{"formula": "GaSc₃O", "sg": "C2/c", "xc": "MACE-MPA-0 (machine-learned potential)", "remark": "without LO-TO splitting", "top optical phonon [cm-1]": 430}
{"formula": "AlRe₅", "sg": "Cmmm", "xc": "PBEsol", "remark": "without LO-TO splitting", "top optical phonon [cm-1]": 333}
{"formula": "BaGe₇P₁₂", "sg": "R3̄", "xc": "PBEsol", "remark": "without LO-TO splitting", "top optical phonon [cm-1]": 431}
{"formula": "Al₃CuCoPdHf₃", "sg": "P6̄", "xc": "PET-OMat-S (machine-learned potential)", "remark": "without LO-TO splitting", "top optical phonon [cm-1]": 311}
{"formula": "Hg₂Pb₂Se₃Te", "sg": "P3m1", "xc": "PET-OMat-S (machine-learned potential)", "remark": "without LO-TO splitting", "top optical phonon [cm-1]": 180}
{"formula": "rock salt InAs", "sg": "Fm3̄m", "xc": "LDA", "remark": "without LO-TO splitting", "top optical phonon [cm-1]": 129, "measured": "InAs (F-43m): highest zone-centre phonon 217 cm⁻¹ (at room temperature, by Raman scattering)"}
{"formula": "Ni₄Rh", "sg": "I4/mmm", "xc": "SevenNet-l3i5 (machine-learned potential)", "remark": "without LO-TO splitting", "top optical phonon [cm-1]": 268}
{"formula": "RuNb₅Ge₂", "sg": "P4̄m2", "xc": "PBEsol", "remark": "without LO-TO splitting", "top optical phonon [cm-1]": 304}
{"formula": "Nb₂TaC", "sg": "Cmmm", "xc": "PBEsol", "remark": "without LO-TO splitting", "top optical phonon [cm-1]": 763}
{"formula": "CsRb2Au3Sb2", "sg": "R-3m", "xc": "PET-OMat-S (machine-learned potential)", "remark": "without LO-TO splitting", "top optical phonon [cm-1]": 179}
{"formula": "ordered CoGa₀.₈Al₀.₂", "sg": "P4/mmm", "xc": "PBEsol", "remark": "without LO-TO splitting", "top optical phonon [cm-1]": 369}
{"formula": "In₂ZnMg₃P₂N₈", "sg": "P1", "xc": "PBEsol", "remark": "without LO-TO splitting", "top optical phonon [cm-1]": 904}
{"formula": "FeV₂", "sg": "I4/mmm", "xc": "PET-OMat-S (machine-learned potential)", "remark": "without LO-TO splitting", "top optical phonon [cm-1]": 344}
{"formula": "AgNbSi₂", "sg": "P4/nmm", "xc": "PBEsol", "remark": "without LO-TO splitting", "top optical phonon [cm-1]": 376}
{"formula": "AuW₂Se₄", "sg": "Fd3̄m", "xc": "PET-OMat-S (machine-learned potential)", "remark": "without LO-TO splitting", "top optical phonon [cm-1]": 245}
{"formula": "Al₄Ga₃NiCa₂", "sg": "P4̄m2", "xc": "HSE06", "remark": "without LO-TO splitting", "top optical phonon [cm-1]": 345}